Computed values

compound & symmetry & system & lab value & theory & remark & result \\
\hline
ordered Zr0.5Ti0.5Nb2N3 & #5 & at 9 GPa & - & PBEsol & - & DOS near E_F (about ±0.4 eV) 0.390 states/eV per atom \\
BiScO3 & R3m & at 5 GPa & - & PBEsol & - & calculated density 7.324 g/cm^3; nearest-neighbor distance averaged over all atoms 2.027 Å; smallest separation between any bismuth atom and another atom 2.168 Å \\
CeCuZn & Imm2 & - & - & PET-OMat-S (machine-learned potential) & - & formation energy -0.23 eV atom⁻¹ \\
MgZnO2 & R-3m & - & - & PBE+U+D3(BJ)-ATM & - & mean atomic volume 9.7 Å³/atom \\
SnVSe4 & #7 & - & - & PBEsol & - & calculated density 6.077 g/cm^3; nearest-neighbor distance averaged over all atoms 2.559 Å; a-axis length 6.933 Å; length of lattice vector b 6.018 Å; c-axis length 6.408 Å; lattice parameter β (conventional cell) 97.14 degrees \\
ordered Hf0.5Zr0.25Ti0.25N & #8 & -1.5% biaxial strain in the (010) plane & - & PBEsol & - & computed band gap 0.00 eV \\
ZrPtGe & F-43m & - & - & PBEsol & - & elastic stiffness c44 79.11 GPa; ν (Hill average) 0.320; longitudinal sound velocity v_l (polycrystalline) 4.868 km s⁻¹; isotropic aggregate V_S 2.507 km s⁻¹; Θ_D (elastic) 312.1 K \\
CsNO & #38 & - & - & LDA & - & DOS near E_F (about ±0.2 eV) 1.312 states/eV per atom; average electron speed at the Fermi level 1.860 10⁵ m/s; polycrystalline shear modulus in the Voigt-Reuss-Hill approximation 11.54 GPa; Hill Young's modulus E_H 31.15 GPa; ν (Hill average) 0.350; longitudinal sound velocity v_l (polycrystalline) 3.249 km s⁻¹ \\
TiAl3C3 & P63/mmc & - & - & PET-OMAD-S (machine-learned potential) & - & mean atomic volume 10.9 Å³/atom \\
ordered Cd0.5Zn0.5SiO3 & #146 & +1.5% biaxial strain in the (0001) plane & - & PBEsol & doubtful & hole effective mass m_h* harmonically averaged over directions 2.152 m₀ \\
trigonal Se & P3121 & - & C33 = 74.1 GPa, C44 = 18.3 GPa (at room temperature, on a single crystal), Poisson's ratio = 0.27 & optB88-vdW & doubtful: it relaxed to a cell whose proportions differ from the given one's by over 8% & elastic stiffness c33 82.89 GPa; elastic stiffness c44 26.13 GPa; ν (Hill average) 0.248 \\
AgLi3H8N4 & I-4 & -3% biaxial strain in the (001) plane & - & PBEsol & doubtful & hole effective mass m_h* harmonically averaged over directions 2.507 m₀ \\
chalcopyrite CdSiP2 & - & - & - & r²SCAN & - & mean atomic volume 21.2 Å³/atom \\
GeSnSSe & P4/mmm & - & - & PET-MAD-S 1.6 (machine-learned potential) & without LO-TO splitting & highest-frequency Γ mode without LO–TO splitting 99 cm^-1 \\
GaAlPSb & Pmm2 & on the lattice of GaAlAsSb & - & PBEsol & - & B_0 50 GPa \\
ordered InAl0.5Ga0.5O3 & #146 & +2.4% biaxial strain in the (0001) plane & - & PBE & - & mean atomic volume 11.6 Å³/atom \\
Ba2LaNbO6 & #12 & -1.6% biaxial strain in the (010) plane & - & r²SCAN & - & a-axis length 10.36 Å; length of lattice vector b 6.180 Å; c-axis length 6.072 Å; calculated density 6.292 g/cm^3; nearest-neighbor distance averaged over all atoms 2.160 Å; minimum first-shell coordination distance d_min of La 2.350 Å \\
PdNiP & #189 & - & - & PBEsol & - & formation energy -0.54 eV atom⁻¹ \\
C15 ZrW2 & - & - & volume = 18.36 Å³/atom (diffraction) & MACE-MPA-0 (machine-learned potential) & - & mean atomic volume 18.8 Å³/atom \\
ordered Hf0.25Zr0.25Ti0.5O2 & #25 & at 7.5 GPa & - & TPSS & - & computed band gap 2.43 eV \\
ScCu2InO4 & C2/m & - & - & MACE-MPA-0 (machine-learned potential) & without LO-TO splitting & highest-frequency Γ mode without LO–TO splitting 635 cm^-1 \\
YScAlN3 & #44 & - & - & optB88-vdW & - & hole effective mass m_h* harmonically averaged over directions 0.392 m₀ \\
Lu2NiGa8 & P4/mmm & - & - & PBE & - & mean atomic volume 17.8 Å³/atom \\
MgCu2-type ZrZn2 & - & at 2.5 GPa & - & optB88-vdW & without LO-TO splitting & highest-frequency Γ mode without LO–TO splitting 355 cm^-1 \\
PbSi4C7 & P-6 & +0.75% uniaxial strain along [1-100] & - & HSE06@PBE & - & computed band gap 0.71 eV \\
RbCaBr2I & Pmma & - & - & PBE & - & calculated density 3.342 g/cm^3; nearest-neighbor distance averaged over all atoms 3.082 Å; a-axis length 8.457 Å; length of lattice vector b 5.705 Å; c-axis length 8.492 Å; mean distance d_avg of the 11 nearest atoms from the Rb site 4.117 Å \\
Y5GaN6 & #187 & - & - & AM05 & - & hole effective mass m_h* harmonically averaged over directions 0.298 m₀ \\
InP2N3 & #8 & - & - & LAK & - & mean atomic volume 14.7 Å³/atom \\
Hf3Si4N7 & Immm & - & - & vdW-DF2 & - & DOS near E_F (about ±0.4 eV) 0.259 states/eV per atom \\
CoCu2 & #139 & - & - & PBEsol & - & net magnetization 0.53 μB/atom \\
Al3P2As & #156 & -0.75% uniaxial strain along [1-100] & - & PBE0@PBE & - & computed minimum direct band gap 3.235 eV \\
Ga5AlP6 & #8 & -3% uniaxial strain along [010], other dimensions held & - & PBE & - & hole effective mass m_h* harmonically averaged over directions 0.238 m₀; ΔE vs. the undeformed cell 9.836 meV/atom; axial stress under uniaxial loading (tensile positive) -4.987 GPa \\